Simulation summary

In experiments on Si0.5Ge0.5 (diamond-type random alloy, Fd-3m), the highest zone-centre phonon is 490 cm⁻¹ (film, 300 K, Raman scattering). We ran DFT-LDA on SiGe in Pmma, #51 (biaxially strained by -1% in the (100) plane) (remark: without LO-TO splitting) and found that its maximum zone-center phonon frequency (no LO-TO splitting) is 497 cm^-1.

When Co2Ni3Cu3 in P4mm, #99 is calculated with EAM (force field) (remark: without LO-TO splitting), the maximum zone-center phonon frequency (no LO-TO splitting) is 310 cm^-1.

In the lab, InN (F-43m) shows a highest zone-centre phonon of 457 cm⁻¹ (film, Raman scattering). When wurtzite InN in P63mc, #186 (biaxially strained by -0.75% in the (10-10) plane) is calculated with DFT (PBEsol) (remark: without LO-TO splitting), the maximum zone-center phonon frequency (no LO-TO splitting) is 566 cm^-1.

We ran DFT (PBEsol) on rock-salt TiC in Fm-3m, #225 (remark: without LO-TO splitting) and found that its maximum zone-center phonon frequency (no LO-TO splitting) is 542 cm^-1.

We ran PET-OMAD-S (machine-learned potential) on Sn2GeC in P3m1, #156 (remark: without LO-TO splitting) and found that its maximum zone-center phonon frequency (no LO-TO splitting) is 504 cm^-1.

In experiments on unstrained ZnGeN2 (Pna21), the highest zone-centre phonon is 785.9 cm⁻¹ (single crystal, polarized micro-Raman). When ZnGeN2 in R3m, #160 (at the lattice parameters of ZnSiN2) is calculated with optB88-vdW (remark: without LO-TO splitting), the maximum zone-center phonon frequency (no LO-TO splitting) is 815 cm^-1.

When HfZrO4 in Pc (-0.8% biaxial strain in the (001) plane) is calculated with DFT (PBEsol) (remark: without LO-TO splitting), the maximum zone-center phonon frequency (no LO-TO splitting) is 728 cm^-1.

We ran PET-OMat-S (machine-learned potential) on a two-dimensional structure of InS (remark: without LO-TO splitting) and found that its maximum zone-center phonon frequency (no LO-TO splitting) is 274 cm^-1.